{"compound": "Mg3Ga2Te4O18", "space_group": "P321", "method": "r2SCAN meta-GGA", "volume [Å³ per atom]": 10.9}
{"compound": "Ta2Mo16H3Te24", "space_group": "P-1", "method": "r2SCAN meta-GGA", "volume [Å³ per atom]": 24.8}
{"compound": "AlSi2S", "space_group": "P-3m1", "method": "r2SCAN meta-GGA", "volume [Å³ per atom]": 21.6}
{"compound": "Mg4MnTaN6", "space_group": "Fdd2", "method": "r2SCAN meta-GGA", "volume [Å³ per atom]": 9.9}
{"compound": "Cu13Ta4Nb8O36", "space_group": "C2/m", "method": "r2SCAN meta-GGA", "volume [Å³ per atom]": 13.7}
{"compound": "Ti2Fe3Sb2", "space_group": "R3m", "method": "r2SCAN meta-GGA", "volume [Å³ per atom]": 15.2}
{"compound": "LiNb12C9S6", "space_group": "P-31m", "method": "r2SCAN meta-GGA", "volume [Å³ per atom]": 13.8}
{"compound": "V4HgC2", "space_group": "P-3m1", "method": "r2SCAN meta-GGA", "volume [Å³ per atom]": 12.2}
{"compound": "Pt7AuO15F", "space_group": "P3_1", "method": "B3LYP", "volume [Å³ per atom]": 10.5}
{"compound": "Hf2GaC", "space_group": "R-3m", "method": "r2SCAN meta-GGA", "volume [Å³ per atom]": 16.2}
{"compound": "LiLaBi4O12", "space_group": "P2_1/m", "method": "r2SCAN+rVV10", "volume [Å³ per atom]": 14.6}
{"compound": "Hg2AlBr5", "space_group": "C2221", "method": "HSEsol", "volume [Å³ per atom]": 38.3}
{"compound": "KB9As2P8", "space_group": "C222", "method": "r2SCAN meta-GGA", "volume [Å³ per atom]": 13.3}
{"compound": "LiCd2AlTe4", "space_group": "I-42m", "method": "HSE06 hybrid DFT", "volume [Å³ per atom]": 32.6}
{"compound": "KNb8O14", "space_group": "P63/mmc", "method": "r2SCAN meta-GGA", "volume [Å³ per atom]": 13.1}
{"compound": "MgFe2O3", "space_group": "P-1", "method": "r2SCAN+U", "volume [Å³ per atom]": 10.0}
{"compound": "tellurium hexafluoride", "space_group": "R-3", "method": "optB86b-vdW", "volume [Å³ per atom]": 14.9}
{"compound": "Al2SiSe", "space_group": "I-42d", "method": "HSE06 hybrid DFT", "volume [Å³ per atom]": 23.4}
{"compound": "strontium metaborate", "space_group": "P2_1/c", "experiment": "SrB2O4 (Pbcn): volume = 12.26 Å³/atom (293 K, diffraction)", "method": "r2SCAN+rVV10", "volume [Å³ per atom]": 9.9}
{"compound": "CsNd8Co8Si8", "space_group": "Cmmm", "method": "r2SCAN+rVV10", "volume [Å³ per atom]": 24.0}
{"compound": "KBaScWO6", "space_group": "P3m1", "method": "r2SCAN meta-GGA", "volume [Å³ per atom]": 13.9}
{"compound": "Cs2NiW3O12", "space_group": "R32", "method": "r2SCAN+U", "volume [Å³ per atom]": 14.4}
{"compound": "Ti2CSe2", "space_group": "P-3m1", "method": "r2SCAN meta-GGA", "volume [Å³ per atom]": 17.1}
{"compound": "Na2VCl6", "space_group": "P-3", "method": "r2SCAN+rVV10", "volume [Å³ per atom]": 24.2}